Computed values

triclinic Hg7InS6Cl5 (space group P-1) by BEEF-vdW => volume 28.8 Å³ per atom [experiment: volume 25.02 Å³/atom (293 K, diffraction)]
smithsonite (ZnCO3) (space group R-3c) by SCAN => volume 9.3 Å³ per atom [experiment: volume 9.39 Å³/atom (diffraction)]
Pt5Se4 (space group P21/c) by PET-OMat (a learned potential that was trained on PBE), at its own relaxed structure and not DFT's => volume 19.1 Å³ per atom [experiment: volume 18.35 Å³/atom (diffraction)]
α-BaZn2As2 by DFT (PBE) => volume 23.8 Å³ per atom [experiment: volume 23.19 Å³/atom (diffraction)]
Co2FeGa (space group Fm-3m) by DFT (PBEsol) => volume 11.2 Å³ per atom [experiment: volume 11.80 Å³/atom (diffraction)]
Tl-2212 (Tl-2212) by DFT (PBE) => volume 15.3 Å³ per atom [experiment: volume 14.52 Å³/atom (diffraction)]
CdCl2-type nickel chloride (space group R-3m) by HSE06 hybrid DFT => volume 23.4 Å³ per atom [experiment: volume 20.31 Å³/atom (diffraction)]
rhodochrosite (MnCO3) (space group R-3c) by vdW-DF3-opt2 => volume 10.1 Å³ per atom [experiment: volume 10.29 Å³/atom (295 K, diffraction)]
NbPt3 (space group P21/m) by BLYP => volume 16.8 Å³ per atom [experiment: volume 15.35 Å³/atom (diffraction)]
antifluorite Rb2O (space group Fm-3m) by vdW-DF-cx => volume 25.2 Å³ per atom [experiment: volume 25.52 Å³/atom (diffraction)]
Pb7O4(BO3)Br3 (space group C2/c) by LAK => volume 23.1 Å³ per atom [experiment: volume 21.17 Å³/atom (293 K, diffraction)]
Li2SiO3 (space group Cmc21) by BLYP => volume 10.3 Å³ per atom [experiment: volume 9.83 Å³/atom (298 K, diffraction)]